First-principles data

TaNbP2 (Imm2) | PBEsol | average volume per atom: 15.5 A^3/atom
B1 sodium hydride | PBEsol | average volume per atom: 13.7 A^3/atom; vs lab value: volume 14.53 Å³/atom (diffraction)
indium gallium aluminum nitride (InGaAlN<sub>3</sub>) (#156) | PET-OMAD-S+D3(BJ) (machine-learned potential) | average volume per atom: 12.2 A^3/atom
zinc cadmium sulfide (ZnCd<sub>5</sub>S<sub>6</sub>) (#157) | SevenNet-0 (machine-learned potential) | average volume per atom: 25.2 A^3/atom